Calculated properties

[r2SCAN meta-GGA] SrRhAl (space group Pnma): V/N = 22 Å³/atom
[r²SCAN+rVV10] AgGa2As (space group C2): V/N = 20 Å³/atom
[r2SCAN meta-GGA] MnFeSi4 (space group P4/mmm): V/N = 12 Å³/atom
[r2SCAN meta-GGA] In2C (space group P-3m1): V/N = 18 Å³/atom
[r2SCAN meta-GGA] NiPd2 (space group Immm): V/N = 14 Å³/atom
[r²SCAN+rVV10] BiMgVO5 (space group P21/c): V/N = 14 Å³/atom
[r²SCAN+rVV10] FeScAlCrTe6 (space group P2_1/m): V/N = 27 Å³/atom
[r2SCAN meta-GGA] Mn2Cu3Al (space group R-3m): V/N = 13 Å³/atom
[r2SCAN meta-GGA] Hf5Ti2B2 (space group I4/mmm): V/N = 18 Å³/atom
[r2SCAN meta-GGA] Mn2IrPd2Cu (space group P-4m2): V/N = 14 Å³/atom
[r2SCAN meta-GGA] Pa2OsAl3 (space group P63/mmc): V/N = 19 Å³/atom
[r2SCAN meta-GGA] Sr2ZrSe4 (space group P-62m): V/N = 28 Å³/atom
[r2SCAN meta-GGA] Zr2SiN4 (space group Pnma): V/N = 12 Å³/atom
[r2SCAN meta-GGA] K4PbO4 (space group P-1): V/N = 21 Å³/atom [lab value: volume = 20.79 Å³/atom (diffraction)]
[r²SCAN+rVV10] RuSiO5 (space group P2): V/N = 12 Å³/atom
[r2SCAN meta-GGA] YV6W (space group P21/m): V/N = 16 Å³/atom
[r2SCAN meta-GGA] Zn3N2 (space group R-3m): V/N = 13 Å³/atom
[r2SCAN meta-GGA] SrCuIn5 (space group Amm2), no spin: V/N = 26 Å³/atom
[r²SCAN+rVV10] Ge3Se7 (space group P-1): V/N = 29 Å³/atom
[r2SCAN meta-GGA] WIr2Be9 (space group Pmmn): V/N = 10 Å³/atom
[r²SCAN+U+rVV10] Mn3Si2O9 (space group Cm): V/N = 11 Å³/atom
[r2SCAN meta-GGA] YScMnNiIr (space group P2_1/m): V/N = 18 Å³/atom
[r²SCAN+rVV10] 1T-ZrTe2 (space group P-3m1): V/N = 31 Å³/atom
[r²SCAN+rVV10] TiSbTe4 (space group P3): V/N = 31 Å³/atom
[r2SCAN meta-GGA] YAg2ScO4 (space group R-3m): V/N = 14 Å³/atom
[HSE06 hybrid DFT] Ba3Mo2O5Cl2 (space group I4/mmm): V/N = 18 Å³/atom
[r²SCAN+U] Cr2OsO6 (space group P4_2/mnm): V/N = 10 Å³/atom
[r2SCAN meta-GGA] V12Cu3Ga5N4 (space group R3): V/N = 11 Å³/atom
[r2SCAN meta-GGA] LiAg2Cl3 (space group P-3m1): V/N = 20 Å³/atom
[r²SCAN+rVV10] RhZrTe4 (space group P6_3/mmc): V/N = 28 Å³/atom
[r2SCAN meta-GGA] Y2Pt3Si (space group P2_1/c): V/N = 19 Å³/atom
[r²SCAN+U] Ni2ScO3 (space group P2_1/m): V/N = 11 Å³/atom